HSE06 hybrid DFT gives V2C (R-3m) an E_f of -0.51 eV per atom. When V2C (phase not stated) is measured, the formation enthalpy is -147.5 kJ/mol (298 K).

DFT-LDA predicts that D03 Fe3Ga (Fm-3m) has a total magnetic moment per atom of 1.38 μ_B/atom.

HSE06 hybrid DFT predicts that Y6BiO12 (R-3, #148) has a mean atomic volume of 13.8 A^3/atom.

GGA-PBEsol gives ordered PtIn0.5Ga0.5 (P4/mmm, #123) a DOS within ~0.2 eV of E_F of 0.408 states/eV per atom, an elastic stiffness coefficient c11 of 172.2 GPa, an elastic stiffness coefficient c12 of 189.1 GPa, an elastic stiffness coefficient c13 of 148.6 GPa, an elastic stiffness coefficient c33 of 215.1 GPa and an elastic stiffness coefficient c44 of 23.03 GPa.

HSE06 hybrid DFT predicts that MnPd2In (Fm-3m, #225) (-0.75% (001) biaxial strain) has a DOS within ~0.2 eV of E_F of 0.337 states/eV per atom, an electron spin polarization in an energy window around E_F of -12.63 %, a maximum site-projected spin moment of 4.526 Bohr magnetons, an energy relative to the unstrained structure of -0.324 meV atom⁻¹ and an average in-plane normal stress (+ tensile, − compressive) of -0.147 GPa. In experiments on unstrained MnPd2In (Fm-3m), the ordered moment is 4.3 μB (powder, for Mn, neutron diffraction).

r2SCAN meta-GGA gives As2O3 (P31c) (at 7.5 GPa) a lowest zone-center optical phonon frequency (negative if imaginary) of 78.29 cm^-1, an average ε_∞ of 5.005, a static refractive index n(0) averaged over directions of 2.237 and a n_e − n_o of 0.216. In experiments on As2O3 (claudetite) at ambient pressure, the refractive index is 1.92 (biaxial crystal). In experiments on As2O3 (claudetite, P21/c) at ambient pressure, the size of the birefringence is 0.14 (greatest minus least index).

DFT-LDA gives MgBeSe2 (Cm, #8) (remark: doubtful: it includes the strain energy of another functional's geometry) an E_f of -0.97 eV per atom.

r2SCAN meta-GGA predicts that Ag2HgGeSe2Te2 (Fmm2, #42) (remark: without LO-TO splitting) has a maximum zone-center phonon frequency (no LO-TO splitting) of 241 cm^-1.

MACE-MPA-0 (machine-learned potential) gives La2InCu (Fm-3m) a polycrystalline longitudinal elastic wave velocity v_l of 3.189 km s⁻¹, a transverse wave speed c_T in a polycrystalline solid of 1.486 km s⁻¹ and a Debye temperature Θ_D from the average sound velocity of 163.5 K.

rSCAN gives HfSnS2Se2 (P-3m1, #164) a calculated bandgap of 0.48 eV.

GGA-PBEsol gives YScGe2O7 (C2, #5) an average electron effective mass of 0.47 m_0.

HSE06 hybrid DFT predicts that ordered Sc0.375In0.375Al0.25N (P2/m, #10) (ε = -3% along [010], all other strain components zero) has a calculated lowest direct band-gap energy E_dir of 3.498 eV.